{"formula": "alpha-Bi₂O₃", "xc": "PBE+D3", "remark": "doubtful: it includes the strain energy of another functional's geometry", "formation energy [eV per atom]": -1.24, "lab value": "formation enthalpy = -138 kcal/mol (298 K)"}
{"formula": "ordered W₀.₇₅Mo₀.₂₅SSe", "sg": "No. 6", "xc": "DFT (LDA)", "remark": "doubtful: it includes the strain energy of another functional's geometry", "formation energy [eV per atom]": -0.84}
{"formula": "Pt4Ni4Ge3Si5", "sg": "Pm", "xc": "DFT (PBEsol)", "formation energy [eV per atom]": -0.56}
{"formula": "Cu1 Ga1 S2", "sg": "No. 31", "xc": "DFT (PBE)", "formation energy [eV per atom]": -0.52}
{"formula": "Lu1 O7 Sc1 Si2", "sg": "No. 5", "xc": "DFT (PBE)", "remark": "doubtful: it includes the strain energy of another functional's geometry", "formation energy [eV per atom]": -3.13}
{"formula": "InGaNAs", "sg": "R3m", "xc": "PET-MAD-S 1.6 (machine-learned potential)", "formation energy [eV per atom]": 0.10}
{"formula": "ordered AlAs₀.₅Sb₀.₅", "sg": "No. 160", "xc": "TPSS", "formation energy [eV per atom]": -0.27}
{"formula": "Fe2CoNi", "sg": "P4/mmm", "xc": "DFT (PBE)", "remark": "doubtful: it includes the strain energy of another functional's geometry", "formation energy [eV per atom]": 0.10}
{"formula": "ordered W₀.₅Mo₀.₅O₂", "sg": "No. 8", "case": "free-standing 2D crystal, layer count 1", "xc": "DFT (PBE)", "remark": "doubtful: it includes the strain energy of another functional's geometry", "formation energy [eV per atom]": -1.92}
{"formula": "C1 Mo1 Si1 W1", "sg": "No. 157", "xc": "DFT (PBEsol)", "formation energy [eV per atom]": -0.11}
{"formula": "GaGeTe", "sg": "R-3m", "case": "sheet, 1 layer", "xc": "r2SCAN+D3(BJ)", "remark": "doubtful: it includes the strain energy of another functional's geometry", "formation energy [eV per atom]": -0.24}
{"formula": "Be1 Ga2 O4", "sg": "No. 11", "xc": "DFT (LDA)", "formation energy [eV per atom]": -2.36}
{"formula": "Cd1 Co1 Ge1 Ni1", "sg": "No. 99", "xc": "DFT (LDA)", "remark": "doubtful: it includes the strain energy of another functional's geometry", "formation energy [eV per atom]": -0.05}
{"formula": "I1 K2 N1 O8", "sg": "No. 119", "xc": "DFT (LDA)", "formation energy [eV per atom]": -0.66}
{"formula": "B2 YRh", "sg": "No. 221", "xc": "DFT (PBEsol)", "formation energy [eV per atom]": -0.80, "lab value": "formation enthalpy = -152 kJ/mol"}
{"formula": "Cl4 Hf1 I2 Rb2", "sg": "No. 139", "xc": "DFT (PBE)", "formation energy [eV per atom]": -1.79}